Simulation summary

Zn₅Sn₃Se₈ (space group R3̄m); GGA-PBEsol (remark: without LO-TO splitting); top optical phonon 177 cm-1
Rb2CaCl2I2 (space group I4/mmm), +2% biaxial strain in the (001) plane; r²SCAN (remark: without LO-TO splitting); top optical phonon 239 cm-1
CaMg₃Se₄ (space group Cm), -3.6% uniaxial strain along [010]; GGA-PBEsol (remark: without LO-TO splitting); top optical phonon 305 cm-1
RuCu₃ (space group Pm3̄m); HSE06 (remark: without LO-TO splitting); top optical phonon 244 cm-1
Hg₂GaAl (space group C2/m); HSE03 (remark: without LO-TO splitting); top optical phonon 224 cm-1
K₃SbSe₃ (space group R3m), on the lattice of K3SbTe3; GGA-PBEsol (remark: without LO-TO splitting); top optical phonon 209 cm-1
SbRh₃ (space group Pm3̄m), +2.4% biaxial strain in the (001) plane; LDA (remark: without LO-TO splitting); top optical phonon 230 cm-1
Zr₂AuAg (space group Pmmm); GGA-PBEsol (remark: without LO-TO splitting); top optical phonon 199 cm-1
Zr2V2CN3 (space group Cmmm); PET-OMat-S (machine-learned potential) (remark: without LO-TO splitting); top optical phonon 709 cm-1
InAl₂NP₂ (space group Imm2), at 8 GPa; r²SCAN (remark: without LO-TO splitting); top optical phonon 779 cm-1
SrIrSn (space group P4/nmm); GGA-PBEsol (remark: without LO-TO splitting); top optical phonon 187 cm-1
Sc2SbBi (space group P63/mmc), at 4 GPa; r²SCAN (remark: without LO-TO splitting); top optical phonon 269 cm-1
cubic iron(II,III) oxide, at 10 GPa; r²SCAN (remark: without LO-TO splitting); top optical phonon 671 cm-1; vs lab value: Fe3O4 (inverse spinel, Fd-3m) at ambient pressure: highest zone-centre phonon 668 cm⁻¹ (A1g Raman mode, Raman spectroscopy)
tantalum phosphide (TaP) (space group I4₁md), +1.6% biaxial strain in the (001) plane; MACE-MPA-0 (machine-learned potential) (remark: without LO-TO splitting); top optical phonon 329 cm-1; vs lab value: unstrained TaP (non-centrosymmetric body-centred tetragonal (NbAs type), I41md): highest zone-centre phonon 410.9 cm⁻¹ (single crystal, 300 K, polarized micro-Raman)
GaAl₃Sb₄ (space group P4̄m2); GGA-PBEsol (remark: without LO-TO splitting); top optical phonon 335 cm-1
Ga₂SeS (space group R3m), +0.5% uniaxial strain along [1-100]; HSE06+D3(BJ) (remark: without LO-TO splitting); top optical phonon 357 cm-1; vs lab value: unstrained GaSe0.5S0.5 (alloy, layered hexagonal, P63/mmc): highest zone-centre phonon 340 cm⁻¹ (Raman spectroscopy)
GaAl₄AsSb₄ (space group R3m), -3% biaxial strain in the (0001) plane; PET-MAD-S 1.6 (machine-learned potential) (remark: without LO-TO splitting); top optical phonon 364 cm-1
alpha-antimony telluride, +2.4% shear strain between [1-100] and [11-20]; LDA (remark: without LO-TO splitting); top optical phonon 167 cm-1; vs lab value: unstrained Sb2Te3 (rhombohedral, R-3m): highest zone-centre phonon 165 cm⁻¹ (Raman spectroscopy)
scandium disilicide (ScSi₂) (space group Cmcm); r²SCAN (remark: without LO-TO splitting); top optical phonon 454 cm-1
In₂Al₃N₂Sb₃ (space group R3m); GGA-PBEsol (remark: without LO-TO splitting); top optical phonon 664 cm-1
SrPdF₆ (space group Fm3̄m); PET-MAD-S 1.6 (machine-learned potential) (remark: without LO-TO splitting); top optical phonon 601 cm-1
CdSnSe (space group P3m1); GGA-PBEsol (remark: without LO-TO splitting); top optical phonon 139 cm-1
Cd₂BeSeTe₂ (space group Imm2); PET-OMAD-S (machine-learned potential) (remark: without LO-TO splitting); top optical phonon 442 cm-1
B1 scandium monosulfide, -2.25% uniaxial strain along [001]; GGA-PBEsol (remark: without LO-TO splitting); top optical phonon 375 cm-1